Compound & Symmetry & Case & Theory & Remark & Result & experimental value \\
\hline
Cr$_{3}$N & P6$_{3}$22, no. 182 & -4.5% biaxial strain in the (0001) plane, other dimensions held & HSE12s & without LO-TO splitting & highest zone-center phonon 791 cm⁻¹ & - \\
δ-YH2 & Fm-3m & - & r2SCAN & - & density of states within about 0.4 eV of the Fermi level 0.215 states/eV per atom; Drude plasma energy (mean over directions) 4.744 eV; resistivity times mean free path, ρλ (mean over directions) 15.08 10⁻¹⁶ Ω m² & YH2 (Fm-3m): plasma energy 4.45 eV (film, ellipsometry) \\